First-principles data

We ran PBE on B2 TlBr and found that its isotropic shear modulus is 7.49 GPa, its isotropic Young's modulus is 20.0 GPa, its isotropic Poisson's ratio is 0.332, its elastic constant C11 is 35.8 GPa, its elastic constant C12 is 11.8 GPa and its elastic constant C13 is 11.8 GPa. Experimentally, it has a shear modulus of 8.7 GPa, a Young's modulus of 23 GPa, a Poisson's ratio of 0.33, a C11 of 37.8 GPa (cubic, single crystal, 293 K) and a C12 of 14.8 GPa (single crystal, 293 K, ultrasonic).

We ran MS2 on RbCuZrSe3 (Cmcm) and found that its lattice constant a is 3.885 Å, its lattice constant b is 15.370 Å and its lattice constant c is 10.131 Å. Experimentally, RbCuZrSe3 (Cmcm) has a = 3.895 Å (single crystal, 293 K, single-crystal X-ray diffraction, on the paper's own axes).

We ran HSEsol on hexagonal Sc3In and found that its spin moment of Sc is 0.40 μB. In experiments on Sc3In (P63/mmc), the ordered moment is 0.066 μB (for Sc, magnetisation).

We ran B3LYP on sinoite (Si2ON2) and found that its bulk modulus is 155 GPa.

We ran revTPSS on YGa2 (P6/mmm) and found that its volume is 20.3 Å³ per atom. As measured, it has a volume of 21.10 Å³/atom (diffraction).

When brownmillerite Ca2Fe2O5 is calculated with revPBE, the elastic constant C33 is 181 GPa, the elastic constant C44 is 58.1 GPa and the elastic constant C66 is 55.1 GPa.

We ran r²SCAN0 on CdI2-type CoBr2 (structure optimized with r2SCAN+rVV10+U) and found that its calculated band gap is 4.99 eV. Measurements on CoBr2 (P-3m1) find a band gap of 3.0 eV (film, 1 layer, scanning tunnelling spectroscopy).

We ran rVV10 on body-centered tetragonal NbO2 (I4_1/a) and found that its lattice constant a is 13.830 Å and its lattice constant c is 6.095 Å. Experimentally, it has a = 13.71, c = 5.985 Å (tetragonal, superstructure cell of rutile type).